Computed values

| crystal | symmetry | case | experimental value | functional | volume [Å3/atom] |
|---|---|---|---|---|---|
| TiNb4 | I4/m | - | - | r2SCAN | 17.8 |
| MnFe9CoPt | I4/mmm | I4/mmm order with 0% unlike pairs | - | MACE-MPA-0 (machine-learned potential) | 12.2 |
| ordered SnCdSe1.5Te0.5 | C2/m | pressurized to 1 GPa | - | PET-OMat-S+D3(BJ) (machine-learned potential) | 25.3 |
| Cs2YbBrCl3 | Cmme | - | - | HSE06 | 37.7 |
| C4H7I2NTe2 | Cc | uniaxial strain ε = +3.6% along [001] | - | HSE06 | 19.6 |
| Au3Al5 | Pmmm | - | - | PBEsol | 16.1 |
| Co6NiGe4 | P3m1 | - | - | SevenNet-0 (machine-learned potential) | 12.4 |
| FeNiF6 | R-3 | - | - | r2SCAN | 11.6 |
| rock-salt InAs | Fm-3m | pressurized to 2 GPa | InAs (F-43m) at ambient pressure: volume 27.79 Å³/atom (diffraction) | LAK | 23.6 |
| ordered Ta8Al0.5Ga0.5 | C2/m | pressurized to 5 GPa | - | r2SCAN | 17.4 |
| VCo3B2 | P6/mmm | - | - | PBEsol | 9.2 |
| Zr4WN4 | I4/m | - | - | r2SCAN | 12.7 |
| HfPd7 | Fm-3m | - | - | GFN1-xTB (tight binding) | 16.8 |
| C14H14I2N2OZn | P-1 | - | - | HSE06+D3 | 12.6 |
| CuAl2-type Ta2Ni | I4/mcm | - | volume 15.69 Å³/atom (diffraction) | r2SCAN | 15.5 |
| RbMg4Bi3 | P4/mmm | - | - | PBEsol | 31.9 |